First-principles data

In2AlGaP4 (Cm)
functional: rSCAN
mean atomic volume: 22.9 Å3/atom

La2AgCuSb4 (P-4m2)
functional: PET-MAD-S 1.6 (machine-learned potential)
mean atomic volume: 25.8 Å3/atom

cubic BaZrO3 (Pm-3m)
functional: r²SCAN
mean atomic volume: 14.9 Å3/atom
observed: volume 14.73 Å³/atom (diffraction)

In2GaAl2As5 (R3m)
functional: GGA-PBEsol
mean atomic volume: 24.9 Å3/atom